Lattice constant c, by material and method

SnP3 (R-3m). Calculations give 10.77 Å with GGA-PBE, 10.76 Å with r²SCAN and 10.27 Å with GGA-PBEsol. In the lab it is 10.521 Å (XRD) and 10.512 Å (diffraction).

NdCuGa3 (I4mm). Calculations give 10.36 Å with GGA-PBEsol. In the lab it is 10.415 Å (293 K, diffraction) and 10.409 Å (200 K, diffraction).

K2NiF4-type Eu2TiO4. Calculations give 12.04 Å with LDA. Experiment gives 12.532 Å (K2NiF4 type).

LaZn5 (P6/mmm). Calculations give 4.292 Å with GGA-PBE and 4.195 Å with GGA-PBEsol. In the lab it is 4.257 Å (296 K, diffraction) and 4.225 Å (CaCu5 type).